Within LDA, CrWN2 (space group Cm) (-1.5% biaxial strain in the (001) plane) is found to have a magnetization M of 0.00 μB per atom.
thortveitite-type In2Ge2O7 (space group C2/m) (-3.6% biaxial strain in the (100) plane, other dimensions held) was studied in vdW-DF-cx, where its calculated smallest direct gap equals 2.093 eV. Experimentally, unstrained In2Ge2O7 (C2/m) has a band gap of 4.43 eV.
Sr2MnNbO6 (space group Fm-3m) (started as Fm-3m) was studied in SOGGA, where its magnetization M equals 0.20 μB per atom.
Within PBEsol, tetragonal CoPdSi2 (space group #99) is found to have a ΔE_f of -0.52 eV/atom.
Within rMGGAC, trigonal TaNbCo4 (space group #164) is found to have a N(E) within ~0.4 eV of E_F of 1.039 states/eV per atom, a spin polarisation in the vicinity of the Fermi level of -17.90 % and a largest local magnetic moment (spin contribution) of 1.882 Bohr magnetons.
Zr3RhFe2Al3 (space group P-62m) was studied in optPBE-vdW, where its ΔE_f equals -0.58 eV/atom.
Within mBEEF, rhombohedral cadmium metasilicate (space group #167) is found to have a volume per atom of 9.2 A^3/atom. As measured, CdSiO3 (P21/c) has a volume of 12.62 Å³/atom (293 K, diffraction).
Within LDA+SOC, trigonal Sr6IrO (space group #162) (+0.8% uniaxial strain parallel to [0001]) is found to have a volume per atom of 36.6 A^3/atom.
trigonal Zr2Sn2S5Se3 (space group #156) (pressure: 4 GPa) was studied in TPSSh, where its calculated band-gap energy equals 0.95 eV.
Within optB88-vdW, Hf4ZrAg5 (space group P4/mmm) is found to have a volume per atom of 19.7 A^3/atom.
Within HSE06, tetragonal IrCuZnGa (space group #119) is found to have a N(E) within ~0.2 eV of E_F of 0.228 states/eV per atom and an average Fermi velocity of 9.453 10⁵ m/s.
Within r2SCAN, tetragonal Pu3Ge (space group #99) is found to have a calculated band-gap energy of 0.00 eV.
NbSn2S6 (space group R-3) was studied in PBEsol+DMFT, where its calculated band-gap energy equals 0.00 eV.
hexagonal krypton (space group #194) (+2% uniaxial deformation along [1-100], cell otherwise fixed) was studied in LDA, where its lowest zone-center optical phonon frequency (negative if imaginary) equals 28.98 1/cm.
CB4Cl6O (space group R3m) was studied in SCAN0, where its calculated band-gap energy equals 6.46 eV.
Within SevenNet-0 (machine-learned potential), tetragonal YCr4C4 (space group #87) is found to have a ΔE_f of -0.30 eV/atom.
Within r2SCAN, monoclinic Y2FeC2 (space group #12) (non-spin-polarized) (remark: doubtful: it includes the strain energy of another functional's geometry) is found to have a relative energy vs. the run started from ferromagnetic order of 198.1 meV per Fe atom.
Within MN12-SX, trigonal SrBi2Se6 (space group #162) is found to have a calculated band-gap energy of 0.00 eV.
MgZn6S7 (space group R3m) was studied in PET-OMat-S (machine-learned potential), where its volume per atom equals 20.6 A^3/atom.
hexagonal SiSn (space group #186) was studied in MS2, where its calculated band-gap energy equals 0.82 eV.
Within PBE0-1/3+SOC, trigonal SiP4Se7 (space group #164) is found to have a calculated smallest direct gap of 0.643 eV.
Within revTPSS, monoclinic SnPt2STe4Se (space group #8) is found to have a N(E) within ~0.2 eV of E_F of 0.195 states/eV per atom.
Within HSE06, rhombohedral HgZn3S2Se2 (space group #160) (+1% isotropic strain within the (0001) plane) is found to have a calculated band-gap energy of 1.17 eV.
Within r2SCAN, tetragonal Hf2MnIr2NiAl2 (space group #115) is found to have a ΔE_f of -0.77 eV/atom.